Computed values

Task: estimate the r2SCAN result for TaCo3 (space group I4/mmm).
Answer: volume 11.7 Å³ per atom
Experiment gives TaCo3 (Pm-3m) a volume of 12.36 Å³/atom (diffraction).